First-principles data

Ge3Si8Sn3 in R3m, neutral Ge vacancy defect (site 2 of 3), relative to the pure elements, supercell of 42 atoms; LDA (remark: doubtful: it includes the strain energy of another functional's geometry); defect formation energy: 2.1 eV
AgP3O8 in C2/m; HSE06; atomic volume: 13 Å3/atom
Cu5Pd4 in I4/mmm; BEEF-vdW (remark: doubtful: it includes the strain energy of another functional's geometry); heat of formation: -0.1 eV per atom
Zr3C2N in C2/m; PBEsol; atomic volume: 12 Å3/atom
Cu3Au-type Cu3Pt, As substitutional on Pt, 1 out of 8; r2SCAN+SOC; DOS within ~0.4 eV of EF: 0.339 states/eV per atom
Co2FeAl in Fm-3m; HSE06; DOS within ~0.4 eV of EF: 0.334 states/eV per atom; electron spin polarization in an energy window around EF: -23.05 %; largest local spin magnetic moment μ_spin: 3.154 Bohr magnetons; vs experiment: CoFe0.5Al0.5 (Pm-3m): ordered moment = 2.68 μB (film, 10 nm, for Fe, 300 K, XMCD sum rules)
Pt5Cu7 in C2/m, (010) surface, 8.1 Å film; r2SCAN; specific surface energy: 1.8 J/m2
CdCr2O8Sr in I-4m2; HSE06; theoretical band gap: 3.9 eV
GaSeF in Pnnm, sheet, 1 layer; rev-vdW-DF2; heat of formation: -1.4 eV per atom
AgAu9Cu8 in C2/m, near configuration; EAM (force field); binding energy Eb of the defect pair (negative for attraction): 0.033 eV
N5Nb2Ta3 in P-6m2, neutral N vacancy defect (next to 6 Nb), relative to the pure elements, supercell of 40 atoms; PBEsol; defect formation energy: 4.8 eV
WMo2VTe8 in Pmm2; PBEsol+DMFT; largest long-lived d-shell local moment in the paramagnetic state: 0.662 Bohr magnetons; largest instantaneous d-shell magnetic moment: 1.994 Bohr magnetons
Au2BrI, 2D form; PBEsol; theoretical largest gap near EF: 1.724 eV; theoretical gap between the highest occupied and lowest unoccupied levels: 1.724 eV
CrP2 (chromium diphosphide) in C2/m; PBEsol; DOS within ~0.2 eV of EF: 0.225 states/eV per atom
HfZrNb2N4 in P-6m2, neutral N vacancy (next to 3 Nb and 3 Zr), 32-atom cell; r2SCAN+D3(BJ)+SOC; DOS within ~0.4 eV of EF: 0.368 states/eV per atom
AlNaSe2 in I4/mcm, (100) slab, film thickness 7.5 Å; HSE06; specific surface energy: 0.1 J/m2
Au2I4RbTl in I222; HSE06; atomic volume: 44 Å3/atom
BaCaOSb2Sr2 in I4mm; PBEsol; B0: 38 GPa
AuCoHf2 in P21/m; MS-PBEl; DOS within ~0.2 eV of EF: 0.567 states/eV per atom
MgHf2O5 in Cmc21; HSE06; theoretical largest gap near EF: 6.391 eV; theoretical gap between the highest occupied and lowest unoccupied levels: 6.391 eV
Ag5Se4Sr in Immm, (100) slab, film thickness 8.4 Å; PBEsol; VBM depth below vacuum: 4.5 eV
Ge5Si in C2/m, (100) surface, 11.9 Å film, hydrogen-capped; HSEsol; VBM depth below vacuum: 4.7 eV
AlGaSe4Zn in Imma; r2SCAN; electron effective mass m*: 0.45 mₑ
GeSn3Te4 in Amm2; mBEEF (remark: doubtful: it includes the strain energy of another functional's geometry); heat of formation: -0.1 eV per atom